DFT results

Formula  Space group  System  Method  Remark  Result  measured
Au7Ir3Zr5  I4mm, No. 107  -  r²SCAN  -  density 14.71 g/cm³; energy above competing phases 50 meV/atom; cohesive energy 5.59 eV/atom; states at Fermi level 0.50 per eV per atom  -
W9S17  C2/m, No. 12  -  r²SCAN+rVV10  -  density 7.59 g/cm³; energy above competing phases 70 meV/atom; cohesive energy 5.75 eV/atom  -
Lu5Se6S2  P4332, No. 212  (110)-oriented surface  r²SCAN+rVV10  -  work function 5.44 eV  -
AcAl2  P6/mmm  (11-22) surface  r²SCAN  -  surface energy 1.07 J/m2  -
Ru3ErSi2  Imma, No. 74  -  r²SCAN  -  density 9.30 g/cm³; energy above competing phases 99 meV/atom; states at Fermi level 0.76 per eV per atom  -
AlFeO3  C2/m, No. 12  -  r²SCAN+U  -  volume 10.4 Å³/atom  AlFeO3 (Pna21): volume 9.82 Å³/atom (30 K, diffraction)
BiPb2KSe2S2  R-3m, No. 166  -  r²SCAN+rVV10  -  volume 28.3 Å³/atom  -
TlSm5Si2  I4/mcm, No. 140  -  r²SCAN+rVV10  -  energy of formation -0.66 eV/atom  -
Hg2Ba9Se9  I4/mmm, No. 139  -  r²SCAN+rVV10  -  calculated band gap 0.96 eV  -
NiCs2Te3  Cmcm, No. 63  -  r²SCAN+rVV10  -  energy of formation -0.76 eV/atom  -
cubic zirconium mononitride  -  H interstitial defect (H(i))  r²SCAN  -  binding energy of one added H atom -1.43 eV; volume that one added H atom takes up 2.9 Å³; change of the cell's net moment with one H atom added 0.00 μB  -
Ca2Mn2N3  C2/m  -  r²SCAN  -  density 4.14 g/cm³; energy above competing phases 10 meV/atom; cohesive energy 4.47 eV/atom; states at Fermi level 0.13 per eV per atom  -
RhRu2Ge3  P212121, No. 19  -  r²SCAN  -  net moment 0.17 μB/atom  -
CaMnB2O6  R-3, No. 148  -  HSE06  -  calculated band gap 3.90 eV  -
TbKS2  R-3m, No. 166  (10-14)-oriented surface  r²SCAN  4f levels left out  ionization energy 4.98 eV  -
Bi2Cr5O18  P1  (001) surface  r²SCAN+rVV10  -  semilocal electron affinity 7.01 eV; semilocal ionisation energy 8.95 eV  -
MgTl2S2  C2/c, No. 15  NM calculation  r²SCAN+rVV10  -  energy of formation -0.84 eV/atom  -
InRu2Lu3  Cmcm, No. 63  (010)-oriented surface  RPBE  -  adsorption energy of N by RPBE -0.72 eV  -
HfZn2Cs2SeS4  C2/c, No. 15  -  r²SCAN  -  density 4.71 g/cm³; energy above competing phases 61 meV/atom; cohesive energy 3.88 eV/atom  -
Na4Nb2SbAsO12  C2  -  r²SCAN  -  bulk modulus 118 GPa  -
MgTbCsTe3  Cmcm, No. 63  (010)-oriented surface, against: Si  HSE06, as a correction to r²SCAN+rVV10  4f levels left out  ionisation energy by HSE06 3.45 eV; electron affinity by HSE06 1.10 eV  -
AlReWSi3  Amm2, No. 38  H interstitial defect (H(i))  r²SCAN  -  binding energy of one added H atom -1.40 eV; volume that one added H atom takes up 3.4 Å³; change of the cell's net moment with one H atom added 0.00 μB  -
Ca2PdAu  P4/mmm  -  r²SCAN  -  shear modulus 26 GPa; Young's modulus 68 GPa  -
ScNi2BiO6  R3, No. 146  -  HSE06  -  largest atomic moment 1.72 μB; magnetisation 0.00 T; lead of parallel spins over the best other order -1 meV per magnetic atom  -